DFT results

compound; space group; system; functional; remark; result; expt.
tetragonal HfO2 (100); -; 7.1 Å film; optB88-vdW; -; E_vac − E_VBM 6.37 eV; -
cubic KAgGeF6; F-43m, #216; neutral K vacancy, 36-atom cell, from the pure elements; MS2; doubtful: it includes the strain energy of another functional's geometry; formation energy E_f 5.20 eV; -
orthorhombic NaAlAsI; Fmmm, #69; -; DFT (PBE); -; average electron effective mass 0.16 mₑ; -
Ba2ZrTiO6; Fm-3m; -; PBE0; -; "calculated width of the largest electronic gap close to E_F 4.662 eV; calculated occupied-unoccupied gap 4.662 eV"; Ba2ZrTiO6 (alloy, Pm-3m): band gap = 3.3 eV (diffuse reflectance)
CdSnTe3; R3m; (11-20) surface, 8.7 Å film; DFT (PBE); -; "mean nearest-neighbour distance 2.859 Å; geometric slab thickness excluding atomic radii 8.258 Å; shortest interatomic distance d_min 2.790 Å"; -
Al2Te3; R3; -; r2SCAN+D3(BJ); -; "cell length a 7.232 Å; lattice parameter c 20.87 Å"; -
hexagonal ordered MgS0.25Se0.75 (11-20); P-6m2, #187; 4.5 Å film; DFT (PBEsol); -; conduction band minimum below the vacuum level 3.29 eV; -
monoclinic ordered Mg0.875Zn0.125O; P2/m, #10; neutral O vacancy (site 1 of 4), 32-atom cell; DFT (PBE); -; "mean outward NN displacement Δr around the defect 0.013 Å; max. displacement of host atoms 0.016 Å"; -
orthorhombic MgZnHgTe3 (100); Imm2, #44; 6.7 Å film; DFT (PBEsol); -; conduction band minimum below the vacuum level 3.86 eV; -
rhombohedral Ba2CuO2Cl; R-3m, #166; substitutional Pd impurity at the Cu site, 1 in 4; DFT (PBEsol); -; "cell length a 4.250 Å; lattice parameter c 28.01 Å; average bond length at the dopant site (2 nearest neighbors) 1.932 Å; per-atom volume change ΔV/V_0 0.448 %"; -
trigonal Mg2CdZnS4; P3m1, #156; -; DFT (PBE); -; static dielectric constant ε_0 8.3; -
monoclinic ordered Ge0.5Si2.5N4; Pm, #6; substitutional C impurity at the N site (site 7 of 8), 1 in 16; HSE06@PBE; -; "calculated width of the largest electronic gap close to E_F 3.019 eV; calculated occupied-unoccupied gap 2.019 eV; net spin magnetic moment per cell 1 μ_B; maximum site-projected spin moment 0.224 μ_B"; -